Calculated properties

crystal & symmetry & system & theory & remark & result & experiment \\
\hline
orthorhombic Cl2 Li5 P1 S4 & Amm2 & +1% biaxial strain in the (001) plane, other dimensions held & GLLB-SC & - & orientationally averaged effective hole mass (harmonic average) 1.716 mₑ & - \\
L12 Ni3Fe & Pm-3m & - & DFT (PBEsol) & - & lattice parameter a 3.488 Å; density ρ 9.077 g/cm³; average nearest-neighbour interatomic distance 2.466 Å & a = 3.555 Å (L1_2) \\
W6FeNi & Pm-3 & - & DFT (PBE) & - & net spin moment 0.28 μB/atom & - \\
tetragonal C1 Hf1 N1 V1 & P4/mmm & - & DFT (PBEsol) & doubtful & largest local magnetic moment (spin contribution) 0.145 μB & - \\
TaMoN & P4/nmm & - & DFT-LDA & doubtful: it includes the strain energy of another functional's geometry & E_form -1.09 eV per atom & - \\
monoclinic Ge2 Sb2 Te5 & Cm & +2.4% uniaxial strain along [001], other dimensions held & HSE06 hybrid DFT & - & theoretical band-gap energy 0.00 eV & unstrained Ge2 Sb2 Te5 (alloy, P-3m1): optical gap = 0.5 eV (optical absorption edge) \\
tetragonal ordered Sc0.6Ga0.4N & I4/mmm & -2.4% biaxial strain in the (001) plane & PET-OMat-S+D3(BJ) (machine-learned potential) & - & V/N 10.4 Å³ per atom & - \\
tetragonal Fe2 Pt1 Ru1 & P4/mmm & - & SevenNet-0 (machine-learned potential) & not the ground state & lowest zone-centre optic mode frequency (negative when imaginary) 97.34 1/cm & - \\